Calculated properties

r²SCAN predicts that Ga2AlAs3 (I-4m2) has a bulk modulus B of 74 GPa.
rev-vdW-DF2 gives ordered MoS0.5Se1.5 (Imm2) (ε_biax = +2% in the (010) plane) a theoretical band gap of 0.51 eV.
Measurements on unstrained Ta (Im-3m) find a volume of 18.01 Å³/atom (diffraction). spline MEAM (force field) gives Ta (Im-3m) (+4.5% biaxial strain in the (110) plane) an average volume per atom of 19.1 A^3/atom.
GGA-PBE predicts that HP3-silicon disulfide (ε_biax = +1.6% in the (001) plane, all other strains zero) has a mean distance to the closest neighbouring atom of 2.157 angstrom, a shortest bond length from S to its first coordination sphere of 2.157 angstrom and a largest S–ligand distance in the first coordination shell of 2.157 angstrom.
revTPSS gives SbFeO3 (R3m) (remark: not the ground state) a magnetization M of 0.68 μB/atom.
GGA-PBE gives cesium arsenide (Fm-3m) an E_form of -0.21 eV per atom.
PET-OMat-S (machine-learned potential) gives HfSn5O6 (P-6) (remark: without LO-TO splitting) a highest Γ-point phonon frequency of 617 1/cm.
LDA gives In2AlN3 (Immm) an orientationally averaged effective hole mass (harmonic average) of 0.507 m0.
r²SCAN gives CuAlTi2O6 (R3) (ε_biax = -0.75% in the (0001) plane) (remark: doubtful) a static relative permittivity of 25.3.
GGA-PBE predicts that MgZnPI (P3m1) (at p = 4 GPa) has a theoretical minimum direct band gap of 0.986 eV.
SevenNet-l3i5 (machine-learned potential) gives NiW2 (Fm-3m) a minimum optical phonon frequency ω_min at the Γ point (imaginary modes negative) of 138.9 1/cm.
When unstrained Ta2O5 (Amm2) is measured, the band gap is 4.0 eV (powder, diffuse reflectance). HSE06@PBE gives Ta2O5 (Cmmm) (+1% biaxial strain in the (100) plane) a theoretical minimum direct band gap of 4.532 eV.
GGA-PBEsol predicts that trizinc diantimonide (P42/nmc) has an electronic DOS in a window of about ±0.4 eV centered on the Fermi energy of 0.149 states/eV per atom.
GGA-PBE gives NiAg3 (Cmmm) (remark: without LO-TO splitting) a highest Γ-point phonon frequency of 208 1/cm.
rVV10 predicts that Ga2B2N3P (P3m1) has an electronic DOS in a window of about ±0.2 eV centered on the Fermi energy of 0.231 states/eV per atom.
Tersoff (force field) gives ordered Ge0.2Si0.8 (R3m) (uniaxial strain ε = +1.5% along [11-20]) an average volume per atom of 20.7 A^3/atom.
HSE predicts that CdZnO2 (P-4m2) has a theoretical minimum direct band gap of 1.409 eV.
GGA-PBEsol gives Ca2AgSn (Amm2) (ε_biax = +2.4% in the (100) plane) an average volume per atom of 28.1 A^3/atom.
PBE+D3(BJ) gives In2GaNAs2 (P3m1) (remark: doubtful: it includes the strain energy of another functional's geometry) an E_form of -0.04 eV per atom.
LDA gives In2Ga2N3As (P3m1) (remark: doubtful: the k-mesh, or the interpolation on it, may be too coarse) an electronic DOS in a window of about ±0.2 eV centered on the Fermi energy of 0.193 states/eV per atom.
GGA-PBE gives Ge2SiC (P3m1) (ε_biax = -1.5% in the (0001) plane) (remark: doubtful) an electronic DOS in a window of about ±0.2 eV centered on the Fermi energy of 0.163 states/eV per atom.
GGA-PBEsol gives Li2InSi (P63/mmc) (at 2 GPa) (remark: doubtful) an electronic DOS in a window of about ±0.2 eV centered on the Fermi energy of 0.464 states/eV per atom.
LAK gives Be3SbBi (Pmm2) a theoretical band gap of 0.00 eV.
MACE-MPA-0+D3(BJ) (machine-learned potential) gives Al7As4Sb3 (R3m) a single-crystal elastic constant C44 of 25.84 GPa.
PBE+D3(BJ)-ATM gives RbGeBr2I (P4/mmm) a theoretical band gap of 0.28 eV.
In the lab, unstrained InS (orthorhombic, Pnnm) shows a band gap of 2.11 eV (single crystal, 10 K, optical absorption). PBE0 predicts that indium monosulfide (Pnnm) (ε_biax = +3.6% in the (100) plane) has a theoretical band gap of 2.32 eV.
GGA-PBEsol predicts that a two-dimensional (2D) nanosheet of ordered Bi2S1.5Te1.5 (uniaxially strained in-plane by +2%, normal to a shortest lattice vector) (remark: doubtful) has an E_vac − E_CBM of 4.47 eV.
GGA-PBE predicts that ordered Ge0.5Si0.5O2 (C2) (uniaxial strain ε = -3% along [001]) has a largest O–ligand distance in the first coordination shell of 1.749 angstrom and a strain averaged over the two transverse directions of 0.164 %.
As measured, unstrained LiInTe2 (tetragonal, I-42d) has a density of 4.87 g/cm³. GGA-PBEsol gives lithium indium telluride (P3m1) (ε_biax = +0.75% in the (0001) plane) a lattice constant a of 4.541 angstrom, a lattice parameter c of 7.232 angstrom, a crystal density of 4.846 g cm⁻³, a mean distance to the closest neighbouring atom of 2.721 angstrom, a shortest bond length from Te to its first coordination sphere of 2.651 angstrom and a largest Te–ligand distance in the first coordination shell of 2.908 angstrom.
PBE+D3(BJ) gives Hf2SSe2Te (P3m1) (P3m1 order with 20% unlike pairs) a theoretical band gap of 0.00 eV.
GGA-PBEsol predicts that BaAl4 (I4/mmm) (at p = 6 GPa) has a minimum optical phonon frequency ω_min at the Γ point (imaginary modes negative) of 92.72 1/cm.
r²SCAN gives zinc-blende Sn0.5Ge0.5 an electronic DOS g(EF) of 0.005 states/eV per atom.